PBEsol predicts that OsP4 (space group No. 20) (on the lattice of FeP4) has a min. optical phonon freq. at Γ (imag. as negative) of 135.4 cm-1.

HSE06+D3 predicts that LaFBr2 (space group No. 194) (-1.5% uniaxial strain along [11-20]) has a calculated minimum direct band gap of 5.111 eV, an energy relative to the unstrained structure of 1.498 meV per atom and a uniaxial stress (+ tensile, − compressive) of -1.121 GPa.

MACE-MPA-0 (machine-learned potential) predicts that SiC (space group No. 136) (-0.8% biaxial strain in the (001) plane) has an energy relative to the unstrained structure of 1.993 meV per atom and a mean in-plane stress σ∥ (positive = tensile) of -3.647 GPa.

PET-OMat-S (machine-learned potential) gives Ru2NiGa3 (space group No. 123) a maximum zone-centre vibrational frequency of the computational cell of 244.0 cm-1.

r2SCAN predicts that Al4BAs3Bi2 (space group No. 160) has a calculated Eg of 0.00 eV.

HSE06 predicts that MnPbAl2 (space group No. 139) (on the lattice of MnGaAl2) has a calculated Eg of 0.00 eV.

SevenNet-l3i5 (machine-learned potential) gives Sr4PbTeSe4 (space group No. 87) a bulk modulus of 37 GPa.

PBEsol predicts that SrGa3Si (space group No. 107) (remark: doubtful: two programs disagree under PBEsol) has a V/N of 20.3 Å3/atom.

PBEsol gives Nb4Ni (space group No. 69) (at 12 GPa) a min. optical phonon freq. at Γ (imag. as negative) of 80.64 cm-1.

PET-MAD-S 1.6 (machine-learned potential) predicts that Fr3TeS (space group No. 174) has an elastic constant C44 of 9.19 GPa, a maximum zone-centre vibrational frequency of the computational cell of 422.2 cm-1, a Voigt-Reuss-Hill Poisson ratio ν_VRH of 0.324, a polycrystalline longitudinal elastic wave velocity vl of 1.873 km s⁻¹, a shear sound speed (polycrystalline) of 0.957 km s⁻¹ and a θD from the mean sound velocity of 88.72 K.

r2SCAN predicts that Cs2NaTaTe2Se2 (space group No. 5) has a mean nearest-neighbor distance dNN(Se) of 2.390 Å and a mean nearest-neighbor distance dNN(Te) of 2.641 Å.

SOGGA predicts that Sr3Ca5As4 (space group C2) (+3.38% shear strain between [010] and [001]) (remark: without LO-TO splitting) has a highest optical phonon frequency at Γ of 220 cm-1.

AM05 predicts that NaRbBi2S4 (space group No. 5) has a V/N of 28.9 Å3/atom.

TM predicts that anti-ThCr2Si2-type Er2BiO2 (space group No. 139) has a net spin moment of 1.15 μ_B/atom.

optB86b-vdW predicts that ScGaN2 (space group No. 166) (+2.4% uniaxial strain along [11-20]) has a V/N of 10.6 Å3/atom.

r2SCAN predicts that MgCdZn2S4 (space group Cm) (+2.4% biaxial strain in the (001) plane, other dimensions held) has an energy relative to the unstrained structure of 11.29 meV per atom and a mean in-plane stress σ∥ (positive = tensile) of 3.305 GPa.

PET-OMat-S (machine-learned potential) gives NiAuIn2 (space group No. 164) a heat of formation of -0.18 eV per atom.

HSE06 gives InGeSb (space group No. 8) a bulk modulus of 39 GPa.

HSE06 gives Ba3ZrTi2O9 (space group No. 164) an a-axis length of 5.719 Å, a unit-cell parameter c of 7.015 Å, a ρ of 6.208 g/cc and a nearest-neighbor distance averaged over all atoms of 2.157 Å.

PET-OMat-S+D3(BJ) (machine-learned potential) predicts that GeSiO4 (space group No. 109) (+1% uniaxial strain along [110]) has an average κL at 300 K of 26.98 W/m-K, a lattice thermal conductivity κ⊥ (normal to c) at 300 K of 22.83 W/m-K, a c-axis κ_lat at 300 K of 35.30 W/m-K and a mean phonon thermal conductivity κph at 300 K, excluding phonon-isotope scattering of 27.81 W/m-K.

rVV10 predicts that TaVCSe2 (space group No. 156) has an average DOS within approximately ±0.2 eV of the Fermi level of 0.246 states/eV per atom, a G_Hill of 44.00 GPa, a polycrystalline Young's modulus (Hill) of 109.0 GPa, an elastic constant C11 of 236.3 GPa, an elastic constant C12 of 49.19 GPa and an elastic constant C13 of 21.27 GPa.

PBEsol gives BaIn2Ga2 (space group I4/mmm) (+1.2% biaxial strain in the (110) plane) a V/N of 25.5 Å3/atom.

GFN1-xTB (tight binding) predicts that In4P3Sb (space group No. 38) (+0.75% biaxial strain in the (100) plane) (remark: without LO-TO splitting) has a highest optical phonon frequency at Γ of 321 cm-1.

OFR2 gives PdAg (space group No. 221) (remark: doubtful: the average over energy may be far from the value at the Fermi level itself, and can even change the other way) an average DOS within approximately ±0.2 eV of the Fermi level of 0.688 states/eV per atom.

HSE06 gives Hf2CN4 (space group No. 164) a calculated Eg of 3.54 eV.

PBEsol predicts that Tl2HfCl2Br4 (space group C2/m) has a mean electronic dielectric constant ε∞ of 4.527 and a polarization-averaged long-wavelength refractive index of 2.128.

M11-L gives BeO (space group Pm-3n) (at 5 GPa) a calculated Eg of 5.24 eV. When BeO (wurtzite, P63mc) at ambient pressure is measured, the band gap is 10.6 eV.

r2SCAN predicts that HfZrSi2 (space group Amm2) (on the lattice of HfZrGa2) has an average DOS within approximately ±0.2 eV of the Fermi level of 0.266 states/eV per atom, a ⟨vF⟩ of 4.513 10⁵ m/s, a free-carrier plasma energy averaged over all directions of 3.267 eV and a direction-averaged resistivity scaling figure of merit (ρ0λ) of 27.33 10⁻¹⁶ Ω m².

PBEsol predicts that Sc2PSb (space group P4/mmm) has an average DOS within approximately ±0.2 eV of the Fermi level of 0.139 states/eV per atom.

rVV10 predicts that Hg6Se5S (space group C2) has a V/N of 27.2 Å3/atom.

r²SCAN+D3(BJ) predicts that SiH3Br (space group No. 31) has a V/N of 17.9 Å3/atom.

r2SCAN predicts that Cd5Se3Te2 (space group No. 44) (-0.8% biaxial strain in the (010) plane) has an energy relative to the unstrained structure of 0.882 meV per atom and a mean in-plane stress σ∥ (positive = tensile) of -0.568 GPa.